DFT results

formula	symmetry	experiment	functional	remark	result
LiTbTe2	P3m1	-	PBE	-	volume 31.9 Å³/atom
VPSe3	No. 36	-	r2SCAN	-	largest atomic moment 2.35 μB; magnetisation 0.00 T; lead of parallel spins over the best other order -188 meV per magnetic atom
ZrIBr	No. 164	-	r2SCAN+rVV10	-	formation energy -1.24 eV/atom
RuV(BO3)2	No. 148	-	r2SCAN+U	-	volume 9.1 Å³/atom
TlNi2SbTe2	No. 194	-	r2SCAN	-	bulk modulus 49 GPa
K2NaGaH6	No. 225	-	r2SCANh	-	net magnetic moment 0.00 μB/atom
CeRe2SiC	No. 63	-	PBEsol	-	log10 of the Kondo temperature in K 3.4; share of the time for which Ce's 4f shell is empty, in the Kondo model 33 %; mean strength of the 4f shell's mixing over the 3 eV below the Fermi level 132 meV
MnFeNi2Sb2	No. 115	-	r2SCAN	-	calculated band gap 0.00 eV
CaCr2As2	No. 139	-	r2SCAN	-	largest atomic moment 3.08 μB; magnetisation 0.00 T; size of the spin polarisation at Fermi level 0.0 %; lead of parallel spins over the best other order -255 meV per magnetic atom
PrPtSi	No. 194	-	PBE	4f levels left out	calculated band gap 0.00 eV
Ta5VP2	No. 5	-	r2SCAN	-	formation energy -0.61 eV/atom
TiV2O4	No. 227	-	r2SCAN+U	-	formation energy -2.69 eV/atom
LaIrGe3	No. 107	-	r2SCAN	-	shear modulus 55.1 GPa; Young's modulus 142 GPa
half-Heusler LiMgSb	F-43m	-	PBE	-	formation energy -0.39 eV/atom
rhombohedral AgBiSe2	R-3m	AgBiSe2 (P-3m1): band gap 0.6 eV (at an unstated temperature)	HSE06	-	calculated band gap 0.71 eV
Mn(CN)2	No. 215	-	r2SCAN	-	density 1.58 g/cm³; energy above competing phases 368 meV/atom; cohesive energy 5.49 eV/atom
CrSCl	No. 109	-	HSE06	-	calculated band gap 2.75 eV
Cs2PbPdCl6	No. 225	-	r2SCANh	-	calculated band gap 1.57 eV
Ag2HgS2	No. 14	-	HSE06	-	calculated band gap 1.59 eV
CsRaF3	No. 161	-	r2SCAN	-	electronic permittivity by r2SCAN 2.21
NaNbV2O8	No. 11	-	r2SCAN+rVV10	-	shear modulus 34 GPa; Young's modulus 86 GPa
ScAl3C3	No. 194	-	r2SCAN	-	density 3.32 g/cm³; energy above competing phases -83 meV/atom; cohesive energy 5.87 eV/atom
NaAuS	No. 70	-	HSE06	-	calculated band gap 2.84 eV
BaCrF6	No. 166	volume 13.83 Å³/atom (diffraction)	PBE	-	volume 14.6 Å³/atom
SnSiO3	Pm-3m	-	PBE	-	net magnetic moment 0.00 μB/atom
Ta2WCo2B4	No. 12	-	PBE	-	formation energy -0.57 eV/atom
LuOBr	No. 59	-	r2SCAN	-	net magnetic moment 0.00 μB/atom
Y2SnSe5	Amm2	-	r2SCAN+rVV10	-	calculated band gap 0.00 eV
YZnGe	P63/mmc	-	r2SCAN	-	volume 20.1 Å³/atom
Sr2ZnGe2O7 melilite	-	-	r2SCAN	-	density 4.67 g/cm³; energy above competing phases -19 meV/atom; cohesive energy 5.12 eV/atom
MnNi6AlH2	No. 225	-	r2SCAN	-	net magnetic moment 0.53 μB/atom
Te6Br2Cl2	P-1	-	r2SCAN+D4	-	net magnetic moment 0.00 μB/atom